{"formula": "NbW3S2Se6", "sg": "Cm", "case": "biaxial ε_∥ = +0.8%, (001) plane", "xc": "PBE+D3(BJ)", "average volume per atom [Å^3/atom]": 19.8}
{"formula": "Sb4S3Se3", "sg": "Pm", "case": "biaxial ε_∥ = -1.2%, (001) plane", "xc": "PBE+D3(BJ)", "average volume per atom [Å^3/atom]": 24.5}
{"formula": "Co2PdNi", "sg": "R-3m", "case": "biaxial ε_∥ = -3%, (0001) plane", "xc": "PBEsol", "average volume per atom [Å^3/atom]": 11.2}
{"formula": "InAlPAs", "sg": "P3m1", "xc": "PET-MAD-S 1.6 (machine-learned potential)", "average volume per atom [Å^3/atom]": 24.3}
{"formula": "CsPbBrCl2", "sg": "P4/mmm", "case": "-2% biaxial strain in the (100) plane", "xc": "PBEsol", "average volume per atom [Å^3/atom]": 35.7}
{"formula": "wurtzite BN", "case": "biaxial ε_∥ = +1.5%, (0001) plane", "xc": "PBE", "average volume per atom [Å^3/atom]": 6.1, "experimental value": "unstrained BN (F-43m): volume 5.91 Å³/atom (diffraction)"}
{"formula": "Li3VRuO5", "sg": "P-1", "xc": "PBE+U", "average volume per atom [Å^3/atom]": 9.2}
{"formula": "LaTaO4", "sg": "P-4m2", "xc": "r2SCAN", "average volume per atom [Å^3/atom]": 12.5, "experimental value": "LaTaO4 (Cmc21): volume 13.63 Å³/atom (diffraction)"}